mBJ run on Cd2Zn6S7Se (Cm) finished: calculated smallest direct gap = 2.974 eV
GFN1-xTB (tight binding) run on WMoS2Se2 (P3m1, #156), (0001) in-plane biaxial strain of +1% finished: calculated smallest direct gap = 1.170 eV [lab value: WMoS2Se2 (alloy, P63/mmc): optical gap = 1.74 eV (nanostructure, UV-Vis absorbance)]
HSE06 hybrid DFT run on PbCl2 (lead dichloride), 2D sheet, +4.5% in-plane biaxial strain finished: calculated smallest direct gap = 4.843 eV
SCAN run on HfPbSi2O8 (Imm2), at 5 GPa finished: calculated smallest direct gap = 1.958 eV
PBE0@PBE run on wurtzite zinc(II) sulfide (P6_3mc, #186) finished: calculated smallest direct gap = 4.210 eV [lab value: band gap = 3.91 eV (2H, 2 K, gap at Gamma)]
GW (G0W0 from PBEsol) run on MoSTe (R3m), -1.2% biaxial strain in the (0001) plane finished: calculated smallest direct gap = 1.511 eV
rVV10 run on PbSnI4 (R-3m) finished: calculated smallest direct gap = 1.781 eV
DFT-LDA run on Cu2CdO4 (I4_1/a, #88) finished: calculated smallest direct gap = 0.351 eV
PBE0@PBE run on Ga7AlP3As5 (Cm, #8) finished: calculated smallest direct gap = 2.448 eV
HSE06 hybrid DFT run on YScAl2N4 (Pmm2), -4.5% uniaxial strain along [100], other dimensions held finished: calculated smallest direct gap = 1.819 eV
r2SCAN meta-GGA run on GaBN2 (R3m, #160), at 20 GPa finished: calculated smallest direct gap = 4.103 eV
GGA-PBE run on GeSiO4 (C2, #5), at 12 GPa finished: calculated smallest direct gap = 4.287 eV